Computed values

We ran BEEF-vdW on Ruddlesden-Popper Sr$_2$TiO$_4$ (remark: without LO-TO splitting) and found that its ω$_{max}$(Γ) is 532 1/cm. In the lab, it shows a highest zone-centre phonon of 578 cm⁻¹ (powder, Raman).
When chalcopyrite AgGaTe$_2$ is calculated with vdW-DF3-opt2 (remark: without LO-TO splitting), the ω$_{max}$(Γ) is 195 1/cm.
When perovskite KMgF$_3$ is calculated with PET-MAD, harmonic, on a structure that the potential relaxed and DFT didn't (remark: without LO-TO splitting), the ω$_{max}$(Γ) is 484 1/cm. In the lab, it shows a highest zone-centre phonon of 456.7 cm⁻¹ (single crystal, infrared reflectivity at room temperature).
We ran HSEsol on orthorhombic SrBi$_2$Nb$_2$O$_9$ (remark: without LO-TO splitting) and found that its ω$_{max}$(Γ) is 922 1/cm.
We ran BLYP on nine-layer rhombohedral BaRuO$_3$ (remark: without LO-TO splitting) and found that its ω$_{max}$(Γ) is 594 1/cm. In the lab, it shows a highest zone-centre phonon of 625 cm⁻¹ (9-layer polytype, single crystal, 300 K, Raman scattering).
When BiTeI (space group P3m1) is calculated with PBEsol, harmonic, on the crystal relaxed again in that (remark: without LO-TO splitting), the ω$_{max}$(Γ) is 150 1/cm. Experiment gives BiTeI (P3m1) a highest zone-centre phonon of 150 cm⁻¹ (trigonal layered ambient-pressure phase, single crystal, polarised Raman spectroscopy).
When NaCl-type SrS is calculated with rVV10 (remark: without LO-TO splitting), the ω$_{max}$(Γ) is 183 1/cm. Experiment gives it a zone-centre TO phonon of 194 cm⁻¹ (NaCl type).
We ran RPBE on Sc3CrO6 (space group R-3) (remark: without LO-TO splitting) and found that its ω$_{max}$(Γ) is 642 1/cm.
We ran revTPSS on fluorite CdF2 (space group Fm-3m) (remark: without LO-TO splitting) and found that its ω$_{max}$(Γ) is 299 1/cm. When CdF2 (Fm-3m) is measured, the highest zone-centre phonon is 315 cm⁻¹ (300 K, Raman scattering).
We ran DFT (r2SCAN) on scheelite-type BaWO$_4$ (space group I4$_1$/a, tetragonal) (remark: without LO-TO splitting) and found that its ω$_{max}$(Γ) is 938 1/cm. When it is measured, the highest zone-centre phonon is 926 cm⁻¹ (scheelite, single crystal, 300 K, Raman scattering).
When rock-salt EuSe (space group Fm-3m, cubic) is calculated with HSE06+D3 (remark: without LO-TO splitting), the ω$_{max}$(Γ) is 135 1/cm. As measured, EuSe (Fm-3m) has a zone-centre TO phonon of 130 cm⁻¹ (cubic, 4.2 K, Raman scattering).
We ran PBE0 on rhombohedral Sb$_2$Te$_3$ (space group R-3m, rhombohedral) (remark: without LO-TO splitting) and found that its ω$_{max}$(Γ) is 180 1/cm. Experiment gives Sb2Te3 (R-3m) a highest zone-centre phonon of 165 cm⁻¹ (rhombohedral, Raman spectroscopy).
We ran vdW-DF3-opt2 on gadolinium iron oxide (GdFeO3) (space group Pnma) (remark: without LO-TO splitting) and found that its ω$_{max}$(Γ) is 559 1/cm. As measured, GdFeO3 (Pnma) has a highest zone-centre phonon of 640.5 cm⁻¹ (powder, 80 K, Raman).
When olivine-type LiNiPO$_4$ is calculated with vdW-DF-cx (remark: without LO-TO splitting), the ω$_{max}$(Γ) is 1079 1/cm.
We ran DFT (PBEsol) on 211 MAX phase Ti$_2$AlC (remark: without LO-TO splitting) and found that its ω$_{max}$(Γ) is 665 1/cm.
When rhombohedral Cs$_4$PbBr$_6$ is calculated with r2SCANh (remark: without LO-TO splitting), the ω$_{max}$(Γ) is 123 1/cm. Experimentally, Cs4PbBr6 (R-3c) has a highest zone-centre phonon of 126 cm⁻¹ (film, Raman spectroscopy).
When CsCl-type TlCl is calculated with revTPSS (remark: without LO-TO splitting), the ω$_{max}$(Γ) is 60 1/cm. Measurements on it find a zone-centre TO phonon of 63.02 cm⁻¹ (CsCl type).
When KCl is calculated with revPBE+D3 (remark: without LO-TO splitting), the ω$_{max}$(Γ) is 139 1/cm. Measurements on it find a highest zone-centre phonon of 145.4 cm⁻¹.
When rock-salt NbC (space group Fm-3m, cubic) is calculated with PET-MAD, harmonic, on a structure that the potential relaxed and DFT didn't (remark: without LO-TO splitting), the ω$_{max}$(Γ) is 411 1/cm. In experiments on it, the zone-centre TO phonon is 17 THz (zone-centre optical mode, TO and LO not distinguished).
We ran HSE06+D3 on layered CoLiO2 (remark: without LO-TO splitting) and found that its ω$_{max}$(Γ) is 646 1/cm. When CoLiO2 (R-3m) is measured, the highest zone-centre phonon is 595 cm⁻¹ (rhombohedral layered, Raman spectroscopy).
We ran vdW-DF2 on thiospinel ZnCr$_2$S$_4$ (remark: without LO-TO splitting) and found that its ω$_{max}$(Γ) is 353 1/cm.
We ran r2SCAN0 on BN (space group F-43m) (remark: without LO-TO splitting) and found that its ω$_{max}$(Γ) is 1085 1/cm. In the lab, it shows a highest zone-centre phonon of 1056 cm⁻¹ (zinc blende (cubic), Raman scattering).
We ran SCAN on honeycomb Na$_2$IrO$_3$ (remark: without LO-TO splitting) and found that its ω$_{max}$(Γ) is 587 1/cm.
When chalcopyrite CdSiP$_2$ is calculated with LAK (remark: without LO-TO splitting), the ω$_{max}$(Γ) is 474 1/cm.
We ran DFT (r2SCAN) on zircon-type TmPO$_4$ (remark: without LO-TO splitting) and found that its ω$_{max}$(Γ) is 1069 1/cm. In experiments on it, the highest zone-centre phonon is 1065 cm⁻¹ (single crystal, 295 K, polarised Raman scattering).
We ran r2SCANh on CoTiO$_3$ (space group R-3, rhombohedral) (remark: without LO-TO splitting) and found that its ω$_{max}$(Γ) is 707 1/cm. Experiment gives CoTiO3 (R-3) a highest zone-centre phonon of 693 cm⁻¹ (ilmenite, single crystal, 300 K, polarized Raman scattering).
When NdGaO3 (space group Pnma) is calculated with rVV10 (remark: without LO-TO splitting), the ω$_{max}$(Γ) is 624 1/cm.
We ran r2SCANh on NaCl-type LiH (remark: without LO-TO splitting) and found that its ω$_{max}$(Γ) is 607 1/cm. Experiment gives LiH (Fm-3m) a highest zone-centre phonon of 590.4 cm⁻¹ (zone-centre TO phonon).
When Cs$_2$AgBiBr$_6$ (space group Fm-3m, cubic) is calculated with r2SCAN-L (remark: without LO-TO splitting), the ω$_{max}$(Γ) is 173 1/cm. Experimentally, it has a highest zone-centre phonon of 177.3 cm⁻¹ (single crystal, multi-wavelength Raman spectroscopy).
When rock-salt TiN (space group Fm-3m) is calculated with OFR2 (remark: without LO-TO splitting), the ω$_{max}$(Γ) is 532 1/cm.
We ran AM05 on SrFe$_2$As$_2$ (space group I4/mmm, tetragonal) (remark: without LO-TO splitting) and found that its ω$_{max}$(Γ) is 328 1/cm. Experiment gives SrFe2As2 (I4/mmm) a highest zone-centre phonon of 264 cm⁻¹ (tetragonal ThCr2Si2 type, 300 K, polarized Raman scattering).
We ran HSE06+D3 on Ti$_2$InC (space group P6$_3$/mmc, hexagonal) (remark: without LO-TO splitting) and found that its ω$_{max}$(Γ) is 687 1/cm.